Benchmark for C4H4O4N4 (Pna21)

Volume
- measured: 10.91 Å³/atom (293 K, diffraction)
- calculated, r2SCAN+rVV10: 9.92 Å³/atom